DFT results

At the r2SCAN level, Ga4Al2N3P3 (space group P3m1) shows a calculated band gap of 0.00 eV.
At the LDA level, BaSrS2O8 (space group #164) shows a calculated band gap of 4.81 eV.
At the HSE06 level, KSrRhF6 (space group #149) shows a calculated band gap of 4.55 eV.
According to rSCAN, PbGe2Br6 (space group #12) has a calculated band gap of 2.49 eV.
At the LDA level, AlPS4 (space group #82) shows a calculated band gap of 1.76 eV.
At the HSE06 level, TiSi3C4 (space group R3m) (at 4 GPa) shows a calculated band gap of 1.84 eV.
According to HSE06, SnGe3C2 (space group #156) ((0001) plane strained biaxially by +0.8%) has a calculated band gap of 0.00 eV.
At the PBEsol level, RhAgCu2 (space group #225) shows a calculated band gap of 0.00 eV.
According to HSE06, MgY4Ga3 (space group #123) has a calculated band gap of 0.00 eV.
At the r2SCAN level, Ba2MnTeO6 (space group Fm-3m) (remark: not the ground state) shows a calculated band gap of 0.69 eV.
At the HSE06 level, CdZn2S3 (space group #186) shows a calculated band gap of 2.64 eV.
According to HISS, CuTl3Sb2Te2 (space group #115) has a calculated band gap of 0.00 eV.
At the PBEsol level, CrB-type YSi (uniaxially strained by +0.8% along [100]) shows a calculated band gap of 0.00 eV. Measurements on unstrained YSi (Cmcm) find a band gap of 0 eV (metallic, no gap).
At the HSE06 level, TiAgInSn (space group #47) shows a calculated band gap of 0.00 eV.
According to r2SCAN, Ga4AlN5 (space group I-4m2) (at 2 GPa) has a calculated band gap of 2.62 eV. Experimentally, Al0.2Ga0.8N (alloy, P63mc) has a band gap of 3.81 eV (film, photoluminescence peak).
At the optB88-vdW level, L12 VPd3 ((111) plane strained biaxially by +0.8%) (remark: not the ground state) shows a calculated band gap of 0.00 eV.
According to LDA+U, Heusler GdCu2In has a calculated band gap of 0.00 eV.
At the r2SCAN-L level, Hf3TiCN3 (space group #25) (with the lattice vectors of Hf3ZrCN3) shows a calculated band gap of 0.00 eV.
According to HSE06, PbCdSnS3 (space group #156) ((0001) plane strained biaxially by +0.75%) has a calculated band gap of 0.92 eV.
According to vdW-DF-C09, InGa2Al2P5 (space group #119) (with the lattice vectors of InGa2Al2As5) has a calculated band gap of 0.98 eV.
At the r2SCAN level, SnCuP (space group P-62m) shows a calculated band gap of 0.00 eV.
According to r2SCAN, Al3BSb3As (space group #38) has a calculated band gap of 0.41 eV.
According to HSE06, Ge2STe (space group R3m) (at 2 GPa) has a calculated band gap of 0.78 eV.
At the AM05 level, Ba2Nb2O7 (space group #12) (at a pressure of 16 GPa) shows a calculated band gap of 2.58 eV.